[r2SCANh] α-P₃N₅ in C2/c, monoclinic, substitutional As on the P site (AsP) (site 1 of 2), site fraction 1/12: computed widest DOS gap near the Fermi level EF = 4.873 eV, computed energy gap between occupied and unoccupied states = 4.873 eV [observed: P3N5 (amorphous): optical gap 5.1 eV (film, approximate value)]
[DD-r2SCANH] monoclinic Zr₃Sr₂O₈ in C2/m, monoclinic: computed widest DOS gap near the Fermi level EF = 6.915 eV, computed energy gap between occupied and unoccupied states = 6.915 eV
[HSE06] rhombohedral Sn₂Ge₂SeTe₃ in R3m, rhombohedral, neutral Se-site vacancy (VSe), 32 atoms/cell: computed widest DOS gap near the Fermi level EF = 0.368 eV
[r2SCAN] LiAgAl2S4 in I-42m: computed widest DOS gap near the Fermi level EF = 2.893 eV, computed energy gap between occupied and unoccupied states = 2.893 eV
[HSE06] MgV2HfO6 in R3, Zr substituting for Hf, 1 in 4 (remark: doubtful): computed widest DOS gap near the Fermi level EF = 2.298 eV
[r2SCAN] Sr4GeS5 in I4, La substituting for Sr, 1 in 16 (remark: doubtful: the cells may differ in a second way, such as a distortion that only some of them made, so their differences needn't come from the stated change): computed widest DOS gap near the Fermi level EF = 2.456 eV, computed energy gap between occupied and unoccupied states = 0.000 eV
[RS-DDH] SnI2O6F2 in P21, neutral F vacancy (site 2 of 2), 44-atom cell: computed widest DOS gap near the Fermi level EF = 2.216 eV, computed energy gap between occupied and unoccupied states = 2.100 eV, total spin moment per cell = 1 Bohr magnetons, largest single-site spin moment (m_max) = 0.147 Bohr magnetons [observed: undoped SnI2O6F2 (P21): band gap 4.08 eV]
[HSE06] tetragonal PtS in P4₂/m, tetragonal, substitutional B on the Pt site (BPt) (site 1 of 3), site fraction 1/16: computed widest DOS gap near the Fermi level EF = 0.510 eV, computed energy gap between occupied and unoccupied states = 0.398 eV, total spin moment per cell = 1 Bohr magnetons, largest single-site spin moment (m_max) = 0.411 Bohr magnetons [observed: undoped PtS (P42/mmc): optical gap 1.4 eV (at an unstated temperature, by diffuse reflectance)]
[vdW-DF3-opt2] Te₂As₂Se, two-dimensional crystal: computed widest DOS gap near the Fermi level EF = 0.731 eV, computed energy gap between occupied and unoccupied states = 0.731 eV
[HSE06] trigonal CdNa₂STe in P3m1, trigonal, substitutional Hg on the Cd site (HgCd), site fraction 1/9: computed widest DOS gap near the Fermi level EF = 2.037 eV, computed energy gap between occupied and unoccupied states = 2.037 eV
[r2SCAN0] orthorhombic CdCu₂SiS₄ in Pmn2₁, orthorhombic: computed widest DOS gap near the Fermi level EF = 3.340 eV, computed energy gap between occupied and unoccupied states = 3.340 eV [observed: band gap 2.45 eV (orthorhombic)]
[HISS] rhombohedral In₄MnMgS₈ in R3m, rhombohedral, substitutional Cl on the S site (ClS) (next to 3 In and 1 Mg), site fraction 1/16 (remark: not the ground state; doubtful: the moment doesn't fit the electron count, so bands are partly filled on this k-mesh): computed widest DOS gap near the Fermi level EF = 1.505 eV, computed energy gap between occupied and unoccupied states = 0.000 eV, total spin moment per cell = 10 Bohr magnetons, largest single-site spin moment (m_max) = 4.612 Bohr magnetons
[r2SCAN] MgInGaO4 in Imma: computed widest DOS gap near the Fermi level EF = 2.637 eV, computed energy gap between occupied and unoccupied states = 2.637 eV
[HSE06] cubic MgO in Fm3̄m, cubic, substitutional Au on the Mg site (AuMg), site fraction 1/16 (remark: doubtful): computed widest DOS gap near the Fermi level EF = 2.167 eV [observed: undoped MgO (Fm-3m): band gap 7.8 eV]
[HISS] In7AlP2Sb6 in Pm: computed widest DOS gap near the Fermi level EF = 0.269 eV, computed energy gap between occupied and unoccupied states = 0.269 eV
[PBEsol] triclinic GaSeS in P1, triclinic, substitutional As on the Se site (AsSe) (3-fold site), 8.33% As doping: computed widest DOS gap near the Fermi level EF = 0.558 eV, computed energy gap between occupied and unoccupied states = 0.000 eV